First-principles data

Compound	Space group	Case	Method	Remark	Result	measured
hcp Cu	-	-	r²SCAN	-	volume 11 Å³/atom	Cu (Fm-3m): volume 11.79 Å³/atom (293 K, diffraction)
CuHg2GaTe3S	Cm, #8	-	r2SCAN+SOC	-	volume 29 Å³/atom	-
FeTe5	C2/m, #12	-	r²SCAN	doubtful	volume 31 Å³/atom	-
diamond (C)	-	-2.4% uniaxial strain along [111]	r2SCAN+D4	without LO-TO splitting	highest zone-center phonon 1403 cm-1	unstrained C (diamond, Fd-3m): highest zone-centre phonon 1332 cm⁻¹ (single crystal, Raman)
rutile HfO2	P42/mnm	-2% biaxial strain in the (001) plane	GGA-PBEsol	-	energy relative to the unstrained cell 12.61 meV/atom; mean in-plane stress, positive in tension -8.055 GPa	-
Ir2CuPt	Fm-3m, #225	-	r2SCAN+D3(BJ)	-	density of states within about 0.2 eV of the Fermi level 1.145 states/eV per atom; mean Fermi velocity 2.500 10⁵ m/s	-
Ca5Se4Te	I4/m	-	PET-OMAD-S+D3(BJ) (machine-learned potential)	-	elastic constant C44 23.07 GPa; Poisson's ratio (Hill average) 0.233; longitudinal speed of sound in a polycrystal 4.769 km/s; transverse speed of sound in a polycrystal 2.813 km/s; elastic Debye temperature 316.4 K	-
Be2Al2Si2P3N3	P1, #1	-	HSE	doubtful	hole mass (harmonic mean over directions) 0.725 m_e	-
K2SrMgP2	P-4m2, #115	-	r²SCAN	without LO-TO splitting	highest zone-center phonon 282 cm-1	-
Ta2WReP4	P-6m2	-	rSCAN	-	density of states within about 0.2 eV of the Fermi level 0.447 states/eV per atom	-
Ag2ZrTeO6	R3	-	r²SCAN	-	lowest optical phonon at the zone centre (negative if imaginary) 74.31 cm⁻¹	-
AuPd2Sn2Sb	R-3m, #166	-	r2SCAN+SOC	-	formation energy -0.2 eV/atom	-
SrN2	I4/mmm, #139	-	PET-OMAD-S (machine-learned potential)	-	elastic constant C44 13.15 GPa; Poisson's ratio (Hill average) 0.339; longitudinal speed of sound in a polycrystal 5.155 km/s; transverse speed of sound in a polycrystal 2.545 km/s; elastic Debye temperature 347.0 K	-
TaW4Mo	P-3m1, #164	-	WC	-	density of states within about 0.2 eV of the Fermi level 0.389 states/eV per atom	-
TiSi3C4	R3m	-	GGA-PBEsol	-	volume 11 Å³/atom	-
BaAuZn2	R-3m	-	r²SCAN	-	volume 25 Å³/atom	-
MgRuPdIn	F-43m, #216	-	HISS+SOC	-	density of states within about 0.2 eV of the Fermi level 0.272 states/eV per atom; mean Fermi velocity 8.536 10⁵ m/s	-
Ti2IrRh3Sn2	C222, #21	-	GGA-PBEsol	-	formation energy -0.7 eV/atom	-
Ti3Ru2Cu	P4/mmm, #123	-	PET-MAD-S 1.6 (machine-learned potential)	-	lowest optical phonon at the zone centre (negative if imaginary) 95.32 cm⁻¹	-
NiPtAl2	P4/mmm	+0.8% uniaxial strain along [001]	r²SCAN	-	calculated band gap 0.0 eV	-
cubic SrCl2	-	-	optB88-vdW	-	calculated smallest direct gap 5.415 eV	band gap 7.5 eV (Cl K and L2)
CsNa2Au3Bi2	R-3m, #166	-	AM05	-	formation energy -0.3 eV/atom	-
ordered ZrS0.5Se1.5	P-3m1, #164	-	DFT-LDA	-	volume 23 Å³/atom	-
Zn4SnSb	P4/mmm	-	GGA-PBEsol	-	elastic constant C44 25.67 GPa; Drude plasma energy (mean over directions) 5.455 eV; Drude plasma energy (in the basal plane) 6.349 eV; Drude plasma energy (along c) 2.943 eV; resistivity times mean free path, ρλ (mean over directions) 16.32 10⁻¹⁶ Ω m²; resistivity times mean free path, ρλ (in the basal plane) 12.34 10⁻¹⁶ Ω m²	-
HfNb2Au	P4/mmm, #123	-	HISS	-	volume 19 Å³/atom	-
GaAl4BAs6	Cm, #8	-	r²SCAN	doubtful	mean electronic relative permittivity 9.423; long-wavelength refractive index (mean over directions) 3.070	-
NbZrCGe	P-6m2, #187	-	HSE	-	calculated band gap 0.0 eV	-
HfFe5	F-43m, #216	-	GGA-PBEsol	-	bulk modulus 189 GPa	-
TaMoSi	P-62m	-	BEEF-vdW	-	formation energy -0.5 eV/atom	-
CsLiSeO4	F-43m, #216	-	GGA-PBEsol	-	formation energy -1.5 eV/atom	-
RbLi2BiBr3Cl3	P1, #1	-	r²SCAN	-	mean distance from Br to its 3 nearest neighbours 2.836 Å	-
La2Y2O4TeSe	Amm2	+1% biaxial strain in the (001) plane	optB88-vdW	-	calculated smallest direct gap 2.186 eV	-